Computed values

Calculations on NbWCAs in Pmma, no. 51 with r2SCAN yield a calculated bandgap of 0.00 eV. With HSE06, we obtain for ordered Sn₀.₂Si₀.₈C in P3m1, no. 156 a calculated bandgap of 1.56 eV. Calculations on a freestanding sheet of Sb₂SeTe₂ with PBE yield a calculated bandgap of 0.85 eV. Calculations on H in Cmmm, no. 65 (+2.25% shear strain between [010] and [100]) with LDA yield a calculated bandgap of 7.71 eV. As measured, unstrained H2 (P63/mmc) has a band gap of 14.5 eV (vacuum-ultraviolet absorption).